Simulation summary

According to HSE06, wurtzite-kesterite Cu₂ZnSnS₄ has a calculated E_gap of 1.34 eV.
At the r²SCAN level, SrHgBi (space group P3m1) (without spin polarization) shows a volumetric mass density of 8.36 g/cc, a cohesive energy per atom of 2.14 eV per atom and a N(E_F) of 0.466 per eV per atom.
At the r²SCAN+rVV10 level, BaZn2 (space group P6/mmm) shows a formation energy of -0.18 eV per atom.
Experiment gives BiCdO2I (alloy, I4/mmm) a band gap of 2.52 eV (nanostructure, optical absorption edge). At the HSE06 level, BiCdO₂I (space group Cmc2₁) shows a calculated E_gap of 3.26 eV.
According to r²SCAN, LiTaTeO₆ (space group R3) has a volume per atom of 11.3 Å³/atom.
At the r²SCAN level, ScCoSi (space group Pnma) shows a volumetric mass density of 5.04 g/cc, a decomposition energy ΔE_d (compound minus competing phases) of -58 meV/atom, a cohesive energy per atom of 5.26 eV per atom and a N(E_F) of 0.33 per eV per atom.
At the r²SCAN with independent particles and HSE06's gap, at long wavelengths level, ordered GeI₀.₅Cl₁.₅ (space group Cm) (gap: HSE06, wavelength: 589, thickness: 500) shows a long-wavelength refractive index (IPA) of 2.08 and a zero-frequency birefringence at the independent-particle level of 0.559.
According to r²SCAN+rVV10, Sb₂O₂(CO₃) (space group C222₁) has a net magnetization of 0.00 μ_B/atom.
At the at 0 K, r²SCAN level, alpha-BeO shows a largest clamped electro-optic coefficient of 1.35 pm/V, a constant-strain EO figure of merit n³r in the most favorable direction of 7.0 pm/V and a highest ratio of constant-strain n³r to relative permittivity along the field of 0.93 pm/V.
According to r²SCAN with spin-orbit coupling, Pt₂SeBr₂ (space group I4̄m2) has an electronic band gap E_g at the r²SCAN+SOC level of 0.79 eV.
According to r²SCAN, from the Fermi surface, Zr₃Fe (space group C2/m) has a mean plasma energy ħω_p of 2.36 eV.
At the r²SCAN level, TiTaZn (space group I4mm) shows a volumetric mass density of 9.95 g/cc, a decomposition energy ΔE_d (compound minus competing phases) of 156 meV/atom, a cohesive energy per atom of 4.73 eV per atom and a N(E_F) of 0.57 per eV per atom.
At the r²SCAN+rVV10 level, Na₃C (space group P3̄) shows a volumetric mass density of 1.13 g/cc, a decomposition energy ΔE_d (compound minus competing phases) of 9 meV/atom, a cohesive energy per atom of 2.77 eV per atom and a N(E_F) of 0.40 per eV per atom.
According to r²SCAN, PbHgP₂Se₆ (space group P2₁) has an ion-clamped dielectric constant (r²SCAN) of 7.57.
According to a learned potential, on a structure that the potential relaxed and DFT didn't, Tm₄Pt₁₇Al₃ (space group Pmmm) has a mean atomic volume of the structure optimised with a machine-learned potential and not with DFT of 15.78 Å³/atom, an E_f (MLIP energy and geometry, not DFT-relaxed) of -0.996 eV per atom and a ΔE_MLIP vs. competing phases (MLIP-relaxed, not DFT-relaxed) of -3 meV/atom.
At the linear response in PBEsol level, NiCuAl₃ (space group P3m1) shows a λ_e-ph of 0.14.